GGA-PBE gives a (001) film of MnP (about 9 Å thick, with B for the outermost P) a mean distance to the nearest neighbour of 2.163 Å, a height between the outermost atoms of 6.607 Å and a distance from a replaced site to the nearest atom of the rest of the film of 2.066 Å. GGA-PBEsol predicts that neutral germanium on the tin site (GeSn) in SnSiGe₂ (I-42d, no. 122) (-3% biaxial (001) strain, 32-atom supercell, elemental reference states) has a defect formation energy of -0.09 eV. HSE06 gives the (101) surface of La2O2Te (I4/mmm) (11.8 Å film) an ionization potential of 3.13 eV. GGA-PBE gives silicon replacing nitrogen (SiN) (next to 1 In, 2 Sc and 3 Y) in Y₂ScInN₄ (I-4m2, no. 119) (site fraction 1/16) (remark: doubtful: the moment doesn't fit the electron count, so bands are partly filled on this k-mesh) a net spin moment of the cell of 0.537 μB and a largest spin moment on one atom of 0.089 μB. r2SCAN+D3(BJ) predicts that the neutral tellurium vacancy (VTe) (site 2 of 6) in Bi₅SbTe₆ (P3m1, no. 156) (36-atom host supercell) has a calculated gap between filled and empty levels of 0.057 eV. GGA-PBE gives Ga₈P₇Sb (Cm, no. 8) a lattice constant a of 26.87 Å, a lattice constant b of 3.943 Å, a lattice constant c of 6.827 Å, a density of 4.255 g/cm³, a mean distance to the nearest neighbour of 2.397 Å and a β of the conventional cell of 104.7 °. revTPSS predicts that the (100) surface of BaZnOS (barium zinc oxysulfide) (Cmcm, no. 63) (film 5.9 angstroms in thickness) has an ionization potential of 4.60 eV. revTPSS predicts that In₄P₃As (Amm2, no. 38) has a volume of 26.6 Å³ per atom. GGA-PBEsol predicts that N substituting for C in C (Fd-3m) (3.12% N) has a calculated widest gap near the Fermi level of 3.437 eV and a calculated gap between filled and empty levels of 0.000 eV. When undoped C (diamond, Fd-3m) is measured, the band gap is 5.47 eV. GGA-PBE gives Sn₃GeHfSiN₈ (Pm, no. 6) a mean electron mass of 0.22 electron masses. r²SCAN predicts that the (010) surface of Ta₂VC₃ (Immm, no. 71) (film 4.4 angstroms in thickness) has a work function of 3.43 eV. revTPSS gives Na3PS2Se2 (P21) (remark: doubtful: it includes the strain energy of another functional's geometry) an energy of formation of -0.87 eV per atom. r²SCAN gives Hf substituting for Ti in TiWC (P3m1) (1 in 9) a lattice constant a of 3.013 Å, a lattice constant c of 4.846 Å, a mean distance from the doped site to its 3 nearest neighbours of 2.191 Å and a change in volume per atom of 1.370 %. GGA-PBE predicts that the (001) surface of AlPO₄ (aluminum orthophosphate) (P2₁, no. 4) (film 13.5 angstroms in thickness) has a surface energy of 0.87 J/m². PBE0 gives Bi substituting for Te (site 1 of 2) in Mg3STe2 (P3m1) (1 in 8) a calculated gap between filled and empty levels of 0.000 eV. PBE+D3(BJ) predicts that Te substituting for Se in NbWS2Se2 (P-6m2) (1 in 8) has a lattice constant a of 3.302 Å, a lattice constant c of 12.35 Å, a mean distance from the doped site to its 3 nearest neighbours of 2.713 Å and a change in volume per atom of 1.346 %.